Computed values

PET-OMat-S (machine-learned potential) predicts that YScAlN₃ (Cmmm) has a GH of 123.5 GPa and a Young's modulus (Voigt–Reuss–Hill average) of 294.6 GPa. DFT-PBE predicts that HfSiC₂ (P6₃mc) has a GH of 36.19 GPa, a Young's modulus (Voigt–Reuss–Hill average) of 101.1 GPa, an elastic stiffness constant C11 of 249.4 GPa, an elastic stiffness constant C12 of 124.8 GPa and an elastic stiffness constant C13 of 92.36 GPa. PET-MAD-S 1.6 (machine-learned potential) gives ordered Ga₀.₅Al₀.₅As₀.₅Sb₀.₅ (R3m) a GH of 33.60 GPa, a Young's modulus (Voigt–Reuss–Hill average) of 84.67 GPa, an elastic stiffness constant C11 of 108.6 GPa, an elastic stiffness constant C12 of 36.70 GPa, an elastic stiffness constant C13 of 29.76 GPa and an elastic stiffness constant C33 of 119.9 GPa. DFT-PBE predicts that BaTiO₃ (Pm3̄m) (on the lattice of BaSnO3) has a GH of 72.69 GPa, a Young's modulus (Voigt–Reuss–Hill average) of 172.9 GPa, an elastic stiffness constant C11 of 156.5 GPa, an elastic stiffness constant C12 of 60.86 GPa and an elastic stiffness constant C44 of 96.25 GPa. In the lab, unstrained BaTiO3 (cubic, Pm-3m) shows a Young's modulus of 120 GPa (ceramic, above Tc), a C11 of 214 GPa, a C12 of 140 GPa and a C44 of 119 GPa. In the lab, unstrained BaTiO3 (tetragonal, P4mm) shows a shear modulus of 67 GPa (polycrystal, 293 K, isotropic average from single-crystal data). PET-OMAD-S (machine-learned potential) gives ordered Sn₀.₁₂₅Ge₀.₈₇₅ (P4̄3m) a GH of 33.74 GPa, a Young's modulus (Voigt–Reuss–Hill average) of 85.03 GPa, an elastic stiffness constant C11 of 91.54 GPa, an elastic stiffness constant C12 of 42.83 GPa, an elastic stiffness constant C44 of 41.97 GPa and a ν_VRH of 0.260. DFT-PBEsol predicts that wurtzite CdS (P6₃mc) has a GH of 17.49 GPa, a Young's modulus (Voigt–Reuss–Hill average) of 47.98 GPa, an elastic stiffness constant C11 of 86.93 GPa, an elastic stiffness constant C12 of 53.30 GPa and an elastic stiffness constant C13 of 45.84 GPa. In the lab, it shows a shear modulus of 15 GPa (hexagonal, polycrystal, 293 K), a Young's modulus of 42 GPa (hexagonal, 293 K, polycrystal average from single-crystal data), a C11 of 90.7 GPa, a C12 of 52.08 GPa (B4 (α-ZnS type), 300 K) and a C13 of 46.15 GPa (wurtzite). MACE-MPA-0 (machine-learned potential) predicts that MnOsCoNi₅ (Pmm2) has a GH of 103.3 GPa, a Young's modulus (Voigt–Reuss–Hill average) of 265.6 GPa, a ν_VRH of 0.285, a vL (polycrystal) of 5.699 km/s, a transverse acoustic velocity vT in polycrystalline form of 3.124 km/s and an elastic-constant Debye temperature TD of 456.6 K. DFT-r2SCAN gives Cs₂PtH₆ (Fm3̄m) a GH of 5.64 GPa, a Young's modulus (Voigt–Reuss–Hill average) of 14.93 GPa, an elastic stiffness constant C11 of 21.14 GPa, an elastic stiffness constant C12 of 10.54 GPa and an elastic stiffness constant C44 of 5.88 GPa.